Simulation summary

1. Rh₂ScCa [#123]: DFT (r2SCAN) bulk modulus 102 GPa
2. CoYTeO₆ [#163]: r²SCAN+U bulk modulus 171 GPa
3. Ca3PtO6 [R-3]: DFT (r2SCAN) bulk modulus 112 GPa
4. SrCsP [#129]: r²SCAN+rVV10 bulk modulus 22 GPa
5. Y2Au3Zn4Ga [P-4m2]: DFT (r2SCAN) bulk modulus 101 GPa
6. RhAgRb₂Cl₆ [#225]: r²SCAN+rVV10 bulk modulus 41 GPa
7. Y2RuIrIn [Imm2]: DFT (r2SCAN) bulk modulus 115 GPa
8. YTaC2 [R-3m]: DFT (r2SCAN) bulk modulus 221 GPa
9. ScCsGeCl₆ [#149]: r²SCAN+rVV10 bulk modulus 18 GPa
10. Bi₂Th [#129]: r²SCAN+rVV10 bulk modulus 72 GPa
11. In₂BiSbO₈ [#65]: DFT (r2SCAN) bulk modulus 172 GPa
12. Ta₄CN [#12]: DFT (r2SCAN) bulk modulus 281 GPa
13. Bi6TeO12 [R-3]: DFT (r2SCAN) bulk modulus 70 GPa
14. CoPd2 [Immm]: DFT (r2SCAN) bulk modulus 174 GPa
15. AlLu [#57]: DFT (r2SCAN) bulk modulus 74 GPa
16. V2MnRu [P4/mmm]: DFT (r2SCAN) bulk modulus 133 GPa
17. K₂PbO₃ (potassium metaplumbate) [#193]: DFT (r2SCAN) bulk modulus 69 GPa
18. Ti₃Co₂P₆TeO₂₄ [#146]: r²SCAN+U bulk modulus 102 GPa
19. Ga₃PdCa₃Ge₂ [#189]: DFT (r2SCAN) bulk modulus 67 GPa
20. Al₂AuPd₃ [#11]: DFT (r2SCAN) bulk modulus 169 GPa
21. Zn₃CuPt [#15]: DFT (r2SCAN) bulk modulus 149 GPa
22. AlGaZn₂Ba [#107]: DFT (r2SCAN) bulk modulus 53 GPa
23. MnWO₄ (manganese tungsten oxide) [#14]: r²SCAN+U bulk modulus 160 GPa [observed: MnWO4 (P2/c): bulk modulus = 131 GPa (single crystal, high-pressure single-crystal diffraction of Macavei and Schulz)]
24. Rh₂La₃Ge₄ [#12]: DFT (r2SCAN) bulk modulus 87 GPa